DFT results

According to r²SCAN, Zn2InGa9 (space group P6/mmm) has a CIE 1976 lightness of 94, a redness (a*) of 0.00, a b* of 0.00 and a CIE 1976 a,b chroma of 0.00.
At the r2SCAN+rVV10 level, Ba<sub>2</sub>PtAuN (space group P4/mmm, #123) shows a CIE 1976 lightness of 67, a redness (a*) of 1, a b* of 11 and a CIE 1976 a,b chroma of 11.
According to r2SCAN+U, ZnCrSF5 (space group P1) has a pressure derivative of the band gap of -93.6 meV/GPa, a calculated bandgap volume deformation potential α<sub>V</sub> of 1.83 eV, a calculated volume deformation potential of the minimum direct band gap of 1.24 eV, a d(log moment)/d(log volume) of 0.01 and a modulus of hydrostatic compression of 19.6 GPa.
At the r²SCAN level, Hf<sub>2</sub>In (space group I4/mmm, #139) shows an unscreened Drude plasma frequency ħω_p of 4.56 eV, a minimum Drude plasma frequency over polarization directions of 3.80 eV, a lowest plasmon frequency of 13.87 eV, a solar energy absorption of an opaque layer of 46 %, a luminous transmittance of a 10 nm thick film of 19 % and a bandwidth of hyperbolic dispersion of 0.00 eV.
According to r²SCAN, RhPtIn<sub>2</sub> (space group P4/mmm, #123) has a N_5d(E<sub>F</sub>) of Pt in states/(eV·Pt atom) of 0.21, a N_4d(E<sub>F</sub>) of Rh in states/(eV·Rh atom) of 0.63, a N_5s(E<sub>F</sub>) of In in states/(eV·In atom) of 0.043 and a N_5p(E<sub>F</sub>) of In in states/(eV·In atom) of 0.22.
According to r²SCAN, Na<sub>4</sub>Ce<sub>3</sub>PuS<sub>8</sub> (space group R-3m, #166) has a total magnetic moment per atom of 0.00 μB per atom.
At the r²SCAN level, Sc<sub>2</sub>ZrSe (space group Cmcm, #63) shows a resistivity × MFP, worst axis of 50.7 ×10⁻¹⁶ Ω m².
At the r2SCAN+rVV10 level, PmPo (space group Fm-3m, #225) shows a DOS(E<sub>F</sub>) of 0.63 per eV per atom.
According to r²SCAN, AgVO<sub>3</sub> (space group R-3, #148) has an E<sub>form</sub> of -1.83 eV atom⁻¹.
According to r²SCAN, SiP (space group C2/m, #12) has a r2SCAN band gap without spin-orbit coupling of 1.21 eV. As measured, SiP (Cmc21) has a band gap of 1.71 eV.
At the r2SCAN+rVV10 level, CsAg<sub>2</sub>ReBr<sub>8</sub> (space group P-1, #2) shows a Drude plasma energy ħΩ_p of 1.14 eV, a square root of the mean-square Fermi velocity of 2.03 ×10⁵ m/s, a bulk resistivity × electron mean free path of 86.7 ×10⁻¹⁶ Ω m², a minimum plasma energy ħω_p of 0.43 eV, a maximum plasma frequency of 1.86 eV and a ρ × λ (best axis) of 36.8 ×10⁻¹⁶ Ω m².
According to r²SCAN, Sr<sub>3</sub>Sn<sub>4</sub>Bi (space group I4/mcm, #140) has a V/N of 32.6 Å^3/atom.
According to r2SCAN+rVV10, Tl<sub>3</sub>NdTm<sub>2</sub>Se<sub>6</sub> (space group C2/m, #12) has an energy separation between the two highest valence bands of 1.01 eV.
According to r²SCAN, Nb6VRu (space group I4/mmm) has a bulk modulus B<sub>0</sub> of 186 GPa.
According to r²SCAN, Mn<sub>7</sub>ZnN<sub>2</sub> (space group P4/mmm, #123) has a shear modulus μ of 94.3 GPa, a tensile modulus of 229 GPa, a Poisson ratio (ν) of 0.22, a volumetric mass density of 6.54 g/cm^3, a modulus of hydrostatic compression of 135 GPa and a universal elastic anisotropy index of 0.10.
According to r²SCAN, Sc2V3Ge4 (space group Pnma) has a V/N of 16.1 Å^3/atom.
According to r2SCAN+rVV10, SrAgScTe<sub>3</sub> (space group P2<sub>1</sub>/m, #11) has a bulk modulus B<sub>0</sub> of 41 GPa.
According to r²SCAN, Zn4Ta2O9 (space group P-1) has a calculated direct gap E<sub>g</sub>^dir of 3.64 eV and a calculated band gap with SOC of 3.49 eV.
According to r²SCAN, SmMoO<sub>4</sub>Br (space group P-1, #2) has a shear modulus μ of 20.8 GPa, a tensile modulus of 55.5 GPa, a Poisson ratio (ν) of 0.34, a volumetric mass density of 5.02 g/cm^3, a modulus of hydrostatic compression of 50.1 GPa and a universal elastic anisotropy index of 5.1.
According to HSE06, CuAlTiS<sub>4</sub> (space group Imma, #74) has a calculated direct gap E<sub>g</sub>^dir of 0.33 eV, a calculated band gap with SOC of 0.32 eV and a calculated smallest same-k valence-to-conduction gap with SOC of 0.32 eV.
According to r²SCAN, Ba<sub>2</sub>Au<sub>3</sub>Si (space group Pmm2, #25) has a 5p orbital population per Ba atom (occupied states) of 6.0, a Ba 5p-band center vs. E<sub>F</sub> (occupied states) of -13.80 eV, a 5d orbital population per Au atom (occupied states) of 9.8, an Au 5d-band center vs. E<sub>F</sub> (occupied states) of -4.64 eV, a 3p orbital population per Si atom (occupied states) of 3.6 and a Si 3p-band center vs. E<sub>F</sub> (occupied states) of -2.32 eV.
According to r²SCAN, NiIr<sub>2</sub>Pd (space group R-3m, #166) has a DOS(E<sub>F</sub>) of 1.06 per eV per atom.
At the r²SCAN level, PtAu<sub>8</sub> (space group I4/mmm, #139) shows an unscreened Drude plasma frequency ħω_p of 7.01 eV, a minimum Drude plasma frequency over polarization directions of 6.45 eV, a lowest plasmon frequency of 23.63 eV, a Q<sub>LSP</sub> (−ε′/ε″) at 633 nm of 0.86, a solar energy absorption of an opaque layer of 28 % and a luminous transmittance of a 10 nm thick film of 36 %.
According to r²SCAN, ordered In<sub>0.875</sub>Al<sub>0.125</sub> (space group Fm-3m, #225) has a V/N of 25.1 Å^3/atom.